compound, symmetry, system, functional, result, measured
LaAl3Te6, "P4/ncc, tetragonal", -, r2SCAN+rVV10, ρ 4.94 g/cm³; formation energy with respect to competing phases 8 meV atom⁻¹; atomization energy per atom 3.91 eV atom⁻¹, -
molybdenum pentoxide, "P4/n, tetragonal", -, r2SCAN+U, magnetic moment 0.0 μB/atom, -
La7Ti4OsO21, "P-3c1, trigonal", -, r2SCAN+U, shear modulus G 75 GPa; modulus of elasticity in tension 192 GPa, -
La5CuTi3O15, "P3c1, trigonal", bands: r2scan, constrained RPA (on r2SCAN's bands without spin), Hubbard parameter U of the frontier d bands in the constrained random-phase approximation 1.9 eV; Hund's exchange JH of the frontier d bands from constrained RPA 0.29 eV; U/W for the frontier d manifold in the constrained random-phase approximation 13.20; interionic electron-transfer cost normalised to the hopping-induced spread of the orbitals 12.24, -
α-lithium iron phosphate, -, -, PBEsol+U+V (each end's U and V by linear response), V_avg for 100% Li extraction from PBEsol+U+V 3.38 V, -
FeRhO3, "P6_3/mmc, hexagonal", -, HSE06, theoretical Eg (direct) 2.26 eV; ρ 6.44 g/cm³; formation energy with respect to competing phases 24 meV atom⁻¹, -
Cu3MnO4, "Cc, monoclinic", -, r2SCAN+U, maximum local magnetic moment 4.16 μB; saturation magnetic polarisation Js 0.00 T; energy of the lowest non-ferromagnetic order relative to the ferromagnetic state -44 meV per magnetic atom, -
Li2NiRh5B2, P4/mbm, (210) surface, r2SCAN, surface energy γ 1.8 J m-2, -
SrFeSi2O6, "P-1, triclinic", -, r2SCAN+U, E_f -2.9 eV atom⁻¹, -
FeIn2Se3S, "Pc, monoclinic", -, r2SCAN+rVV10, E_f -0.6 eV atom⁻¹, -
iseite (Mn2Mo3O8), -, -, r2SCAN+U, maximum local magnetic moment 4.17 μB; saturation magnetic polarisation Js 0.00 T; energy of the lowest non-ferromagnetic order relative to the ferromagnetic state -12 meV per magnetic atom, "ordered moment 4.2 μB (for Mn, with the two Mn sites' moments constrained to be equal, at 2 K, by neutron diffraction, on a powder)"
GeTa2O7, "P2_1/c, monoclinic", -, r2SCAN+rVV10, E_f -2.7 eV atom⁻¹, -
hafnium oxynitrate, "P2_1/m, monoclinic", spin polarization neglected, r2SCAN+rVV10, ρ 3.75 g/cm³; atomization energy per atom 4.87 eV atom⁻¹, -
V2SiO6, "Pnma, orthorhombic", -, r2SCAN+U, magnetic moment 0.0 μB/atom, -
HfNb2O5, "P-1, triclinic", -, r2SCAN, E_f -2.9 eV atom⁻¹, -
KBiRe2O6, Pmn21, -, r2SCAN+rVV10, E_f -1.6 eV atom⁻¹, -